Ni2AuIn (P4/mmm) by PBEsol (remark: without LO-TO splitting) => top zone-centre optical mode 227 cm⁻¹
tetragonal scheelite BiVO4, biaxially strained by -2% in the (001) plane by r2SCAN => V/N 12.5 Å^3/atom [experiment: unstrained BiVO4 (Pbcn): volume 13.46 Å³/atom (diffraction)]
CuInSn (P21/m) by HSE06 (remark: doubtful: it includes the strain energy of another functional's geometry) => E_form 0.02 eV atom⁻¹
Hf2TaMoC4 (I4/mmm) by rMS-RPBEl (remark: doubtful: it includes the strain energy of another functional's geometry) => E_form -0.61 eV atom⁻¹